| Crystal | Space group | System | measured | Method | Result |
|---|---|---|---|---|---|
| Ni₄In₃Sn₃Sb₂ | R3m, #160 | - | - | GGA-PBEsol | mean density of states in a window of roughly ±0.4 eV centred on EF 0.400 states/eV per atom |
| UCu₂Si₂ | I4/mmm, #139 | - | ordered moment = 2 μB (for U, neutron powder diffraction) | r²SCAN | mean density of states in a window of roughly ±0.4 eV centred on EF 0.570 states/eV per atom; largest single-site spin moment (m_max) 2.354 μ_B |
| TaNb₆MoC₄ | P3m1, #156 | - | - | LDA | mean density of states in a window of roughly ±0.4 eV centred on EF 0.475 states/eV per atom |
| ordered MgPt₅As₁.₅P₀.₅ | C2, #5 | on the lattice of Mg2Ni10As3P | - | r²SCAN | mean density of states in a window of roughly ±0.4 eV centred on EF 0.323 states/eV per atom |
| ordered Hf₀.₅Zr₀.₅CuGa | P-6m2, #187 | +1% uniaxial strain along [0001], other dimensions held | - | optB88-vdW | mean density of states in a window of roughly ±0.4 eV centred on EF 0.679 states/eV per atom |
| V₇Pd₉ | I4/mmm, #139 | - | - | HISS | mean density of states in a window of roughly ±0.4 eV centred on EF 0.536 states/eV per atom |
| Au₃In₃S₃Te₂Se | Cm, #8 | - | - | vdW-DF3-opt2 | mean density of states in a window of roughly ±0.4 eV centred on EF 0.316 states/eV per atom |
| Sc₆AsP₄Bi | C2/m, #12 | on the lattice of Y6AsP4Bi | - | r²SCAN | mean density of states in a window of roughly ±0.4 eV centred on EF 0.142 states/eV per atom |
| MnWSe4 | P2/c | - | - | r²SCAN | mean density of states in a window of roughly ±0.4 eV centred on EF 0.481 states/eV per atom; electron spin polarization in an energy window around EF 10.44 %; largest single-site spin moment (m_max) 3.027 μ_B |
| MgFe₆As₄ | P-6m2, #187 | - | - | GGA-PBEsol | mean density of states in a window of roughly ±0.4 eV centred on EF 1.141 states/eV per atom; electron spin polarization in an energy window around EF -17.64 %; largest single-site spin moment (m_max) 1.347 μ_B |
| Sc₂IrNi₂Pt | C2/c, #15 | +2.25% shear strain between [001] and [010] | - | vdW-DF2 | mean density of states in a window of roughly ±0.4 eV centred on EF 0.861 states/eV per atom |
| Pt3Ni5Ge3Si5 | Cm | at 6 GPa | - | LDA | mean density of states in a window of roughly ±0.4 eV centred on EF 0.306 states/eV per atom |
| MgCr₅S₈ | F-43m, #216 | - | - | PBEsol+SOC | mean density of states in a window of roughly ±0.4 eV centred on EF 0.329 states/eV per atom; largest single-site spin moment (m_max) 3.403 μ_B; highest atom-resolved orbital moment mL in absolute value 0.022 μ_B |
| AlCo₃ | R-3m, #166 | - | - | GGA-PBEsol | mean density of states in a window of roughly ±0.4 eV centred on EF 1.351 states/eV per atom; electron spin polarization in an energy window around EF -61.84 %; largest single-site spin moment (m_max) 1.272 μ_B |
| ordered SnS₀.₂SeTe₀.₈ | P3m1, #156 | - | - | SCAN | mean density of states in a window of roughly ±0.4 eV centred on EF 0.264 states/eV per atom |
| Cu₂CdSiS₄ | Ama2, #40 | - | - | GGA-PBEsol | mean density of states in a window of roughly ±0.4 eV centred on EF 0.239 states/eV per atom; configurational energy (I-42m ordering taken as zero) 144.9 meV/atom |
| Sc₂AuIn₈ | P4/mmm, #123 | - | - | r²SCAN+rVV10 | mean density of states in a window of roughly ±0.4 eV centred on EF 0.402 states/eV per atom |
| Fe5Pb | P4/mmm | spins ferromagnetic | - | r²SCAN | mean density of states in a window of roughly ±0.4 eV centred on EF 0.681 states/eV per atom; electron spin polarization in an energy window around EF -55.29 %; largest single-site spin moment (m_max) 2.870 μ_B |
| ordered Nb₂MoSi₁.₅Ge₀.₅ | Amm2, #38 | - | - | HSE06 | mean density of states in a window of roughly ±0.4 eV centred on EF 0.479 states/eV per atom |
| TaW₃S₅Se₃ | Cm, #8 | -1% biaxial strain in the (100) plane | - | GFN1-xTB (tight binding) | mean density of states in a window of roughly ±0.4 eV centred on EF 0.415 states/eV per atom |
| Fe₄CoNi₁₅ | P4/mmm, #123 | -2% uniaxial strain along [110] | - | HSE06 | mean density of states in a window of roughly ±0.4 eV centred on EF 0.256 states/eV per atom; electron spin polarization in an energy window around EF -22.02 %; largest single-site spin moment (m_max) 3.496 μ_B |
| Fe₆NiPtN₂ | P4/mmm, #123 | P4/mmm order with 67% unlike pairs | - | BEEF-vdW | mean density of states in a window of roughly ±0.4 eV centred on EF 0.923 states/eV per atom; electron spin polarization in an energy window around EF -63.20 %; largest single-site spin moment (m_max) 2.525 μ_B |
| ordered Zr₀.₅Ti₀.₅MoS₄ | P-6m2, #187 | - | - | r²SCAN+D3(BJ) | mean density of states in a window of roughly ±0.4 eV centred on EF 0.278 states/eV per atom |
| Ir4CuAuZn6 | C2/m | Immm order | - | GGA-PBEsol | mean density of states in a window of roughly ±0.4 eV centred on EF 0.268 states/eV per atom; configurational energy (C2/m ordering taken as zero) -3.120 meV/atom |